Calculations on ordered Zr0.5Ti0.5O2 [Cmmm] (under +3% shear between [100] and [010]) with PET-OMAD-S (machine-learned potential) (remark: without LO-TO splitting) yield a highest-frequency Γ mode without LO–TO splitting of 771 cm-1. In the lab, unstrained Zr0.5Ti0.5O2 (alloy, Pbcn) shows a highest zone-centre phonon of 799 cm⁻¹ (Raman spectroscopy).
With DFT-PBE, we obtain for t-ZrO2 (remark: without LO-TO splitting) a highest-frequency Γ mode without LO–TO splitting of 619 cm-1. Experimentally, it has a highest zone-centre phonon of 648 cm⁻¹ (tetragonal, powder, Raman spectroscopy).
With DFT-PBEsol, we obtain for the cesium potassium magnesium selenide CsKMgSe2 [P-4m2] (remark: without LO-TO splitting) a highest-frequency Γ mode without LO–TO splitting of 250 cm-1.
With DFT-PBEsol, we obtain for Al3AsSb2 [P3m1] (under +1.5% shear between [0001] and [1-100]) (remark: without LO-TO splitting) a highest-frequency Γ mode without LO–TO splitting of 354 cm-1.
Calculations on trigonal Rb2GeF6 with DFT-PBE (remark: without LO-TO splitting) yield a highest-frequency Γ mode without LO–TO splitting of 553 cm-1.
With MACE-MPA-0 (machine-learned potential), we obtain for Cu2H2OS [Pm] ((001) biaxial strain, ε = -0.8%) (remark: without LO-TO splitting) a highest-frequency Γ mode without LO–TO splitting of 3466 cm-1.
With DFT-PBEsol, we obtain for the magnesium cadmium telluride MgCd2Te3 [P3m1] ((0001)-plane biaxial strain: +2%, cell clamped out of plane) (remark: without LO-TO splitting) a highest-frequency Γ mode without LO–TO splitting of 244 cm-1.
With vdW-DF-C09, we obtain for the strontium boride SrB6 [Pm-3m] ([110] axis strained uniaxially by -0.8%) (remark: without LO-TO splitting) a highest-frequency Γ mode without LO–TO splitting of 1270 cm-1.
Calculations on ordered W0.5Mo0.5S2 [Pm] with PBE+D3(BJ) (remark: without LO-TO splitting) yield a highest-frequency Γ mode without LO–TO splitting of 452 cm-1.
Calculations on Zn3S2Te [P3m1] with DFT-PBEsol (remark: without LO-TO splitting) yield a highest-frequency Γ mode without LO–TO splitting of 328 cm-1.
Calculations on an atomically thin sheet of tungsten selenide WSe2 (both in-plane lattice constants changed by +1%) with GFN1-xTB (tight binding) (remark: without LO-TO splitting) yield a highest-frequency Γ mode without LO–TO splitting of 306 cm-1.
Calculations on ZrSiC2 [R3m] with SevenNet-l3i5 (machine-learned potential) (remark: without LO-TO splitting) yield a highest-frequency Γ mode without LO–TO splitting of 735 cm-1.
With DFT-PBEsol, we obtain for the tungsten oxide WO3 [Pm-3m] ((110) biaxial strain, ε = +0.75%) (remark: without LO-TO splitting) a highest-frequency Γ mode without LO–TO splitting of 566 cm-1.
With PET-OMAD-S (machine-learned potential), we obtain for an atomically thin sheet of zirconium telluride ZrTe2 (both in-plane lattice constants changed by +0.75%) (remark: without LO-TO splitting) a highest-frequency Γ mode without LO–TO splitting of 222 cm-1.
With MACE-MPA-0 (machine-learned potential), we obtain for Mg2TiGeO6 [R3] (remark: without LO-TO splitting) a highest-frequency Γ mode without LO–TO splitting of 684 cm-1.
With PET-MAD-S 1.6 (machine-learned potential), we obtain for rock salt VC [Fm-3m] ((001) biaxial strain, ε = +0.8%) (remark: without LO-TO splitting) a highest-frequency Γ mode without LO–TO splitting of 510 cm-1.
With SevenNet-0 (machine-learned potential), we obtain for ordered Sn0.5Ge0.5O2 [Cmmm] (under +0.75% shear between [010] and [001]) (remark: without LO-TO splitting) a highest-frequency Γ mode without LO–TO splitting of 757 cm-1.
Calculations on the yttrium aluminum oxide Y3AlO6 [R3] with DFT-r2SCAN (remark: without LO-TO splitting) yield a highest-frequency Γ mode without LO–TO splitting of 655 cm-1.
With DFT-PBEsol, we obtain for Ga2AlBN4 [Cm] (remark: without LO-TO splitting) a highest-frequency Γ mode without LO–TO splitting of 814 cm-1.
With PET-OMAD-S (machine-learned potential), we obtain for WTeO3Se3 [Cmm2] (remark: without LO-TO splitting) a highest-frequency Γ mode without LO–TO splitting of 965 cm-1.
With GFN1-xTB (tight binding), we obtain for beta1-Ni3Si ((001) biaxial strain, ε = +2%) (remark: without LO-TO splitting) a highest-frequency Γ mode without LO–TO splitting of 155 cm-1.
With DFT-PBE, we obtain for the copper iron zirconium oxide CuFeZr2O6 [R3] (remark: without LO-TO splitting) a highest-frequency Γ mode without LO–TO splitting of 611 cm-1.
Calculations on Li6CS [P-6m2] with MACE-MPA-0 (machine-learned potential) (remark: without LO-TO splitting) yield a highest-frequency Γ mode without LO–TO splitting of 502 cm-1.
Calculations on the platinum silver hydride PtAg2H2 [Immm] with PET-MAD-S 1.6 (machine-learned potential) (remark: without LO-TO splitting) yield a highest-frequency Γ mode without LO–TO splitting of 1993 cm-1.